DFT results

| Crystal | Space group | Case | expt. | Functional | Remark | Conduction band minimum below the vacuum level [eV] |
|---|---|---|---|---|---|---|
| 2H-MoTe2 | P63/mmc | (0001) surface, ending in Te over Mo, from the bulk band edges | MoTe2 (P63/mmc): electron affinity = 4.14 eV (film, 5.6 nm, UPS valence edge combined with the Tauc gap) | HSE | - | 3.89 |
| Ba2 Sb2 Sr1(100) surface | P2_1/c | Ba termination above Sb, from the bulk band edges | - | r2SCAN+rVV10 | - | 2.06 |
| Ca3 Cs2 O16 S4(100) surface | P2_1/c | O termination above SO2, from the bulk band edges | - | r²SCAN | - | 1.49 |
| ordered Ga0.2Al0.8Sb(110) surface | Imm2 | a half layer of Ga termination above Sb, from the bulk band edges | - | r2SCAN+rVV10 | - | 3.61 |
| ordered Ba0.25Sr0.75O(130) surface | Cmmm | a half layer of BaSr termination above O, from the bulk band edges | - | r²SCAN | - | -0.35 |
| BiOS | I4/mmm | (103) surface, ending in O over S, from the bulk band edges | - | HSE | - | 4.32 |
| Cu1 Ir1 O6 Sr3(010) surface | C2/c | Sr2O2 termination above Sr, from the bulk band edges | - | r²SCAN | - | 2.14 |
| double perovskite Sr2YRuO6(10-1) surface | - | O termination above O and O, from the bulk band edges | - | r²SCAN | - | 4.22 |
| CaReO4Cl·2H2O | Cmcm | (110) surface, ending in Ca over O, from the bulk band edges | - | HSE | - | 2.81 |
| Hg2GeSiP4 | I-4 | (001) surface, ending in half a plane of P over HgGe, from the bulk band edges | - | HSE | - | 4.11 |
| 9R-CsNiF3(10-11) surface | - | Cs termination above F, from the bulk band edges | - | HSE | - | 0.93 |
| HgCd3Se4 | P-43m | (100) surface, ending in Hg (out of HgCd) over 2 Se, from the bulk band edges | - | r2SCAN+rVV10 | - | 5.13 |
| As2 O12 S3(10-2) surface | P2_1/c | O termination above a half layer of O and O, from the bulk band edges | - | r2SCAN+rVV10 | - | 3.55 |
| F1 H1 Mg1 O1(101) surface | Pnma | H termination above F, from the bulk band edges | - | HSE | - | 0.91 |
| O8 Ti3 Zn2(110) surface | C2/m | O termination above O and Zn, from the bulk band edges | - | r²SCAN | - | 4.22 |
| Cu2HgSiTeS3 | Cm | (010) surface, ending in CuS over HgSiTeS, from the bulk band edges | - | r²SCAN | - | 4.89 |
| AgZnNiF6 | C2/c | (010) surface, ending in Zn over 2 F and NiF2, from the bulk band edges | - | HSE | - | 5.83 |
| O4 Ta1 V1(001) surface | P2/c | 2 O termination above TaV, from the bulk band edges | - | r2SCAN+U | - | 4.40 |
| Br1 I3 Pb3 S1(001) surface | P2_1/m | I termination above Pb, from the bulk band edges | - | HSE | - | 3.41 |
| SrYAgTe3 | Cmcm | (011) surface, ending in Ag over Te, from the bulk band edges | - | r2SCAN+rVV10 | - | 4.16 |
| Nd2(C2O4)3·6H2O(01-1) surface | P-1 | a half layer of C2H4 termination above O, from the bulk band edges | - | HSE | 4f levels left out | 1.82 |
| F6 Mn1 Pt1(0001) surface | R-3 | a half layer of Mn termination above 3 F, from the bulk band edges | - | HSE | - | 5.97 |
| Cu1 La2 Sc1 Te5(010) surface | Cmc2_1 | Te termination above ScTe, from the bulk band edges | - | r2SCAN+rVV10 | - | 4.48 |
| Ag2 As1 Cu1 S4(001) surface | I-4 | Cu (out of AgCu) termination above 2 S, from the bulk band edges | - | r²SCAN | - | 4.77 |
| stannite Cu2HgGeS4(110) surface | I-42m | a half layer of Cu termination above S, from the bulk band edges | - | HSE | - | 4.97 |
| ordered CuTe0.5S1.5(110) surface | Cc | S termination above Te and CuS, from the bulk band edges | - | HSE | - | 4.13 |
| F7 La1 Ti1(100) surface | P2_1/c | F termination above TiF4, from the bulk band edges | - | HSE | - | 4.61 |
| Hg1 Rb6 Se4(10-10) surface | P6_3mc | 2 Rb termination above Se, from the bulk band edges | - | r2SCAN+rVV10 | - | 1.82 |
| F1 Ga1 O6 P2(10-1) surface | C2/c | PO termination above GaO4F, from the bulk band edges | - | r²SCAN | - | 4.72 |
| Ca1 S4 Y2(100) surface | Pnma | a half layer of S termination above a half layer of S, Y, Ca, Y, S, S, S, S, Y, Ca, Y and 2 S, from the bulk band edges | - | HSE | - | 4.34 |
| ternary skutterudite Rh2Ge3Se3 | R-3 | (11-20) surface, ending in Se over Ge2Se2, from the bulk band edges | - | r²SCAN | - | 4.16 |
| SrTeO3·H2O | P21/c | (100) surface, ending in H over O, from the bulk band edges | - | HSE | - | 1.88 |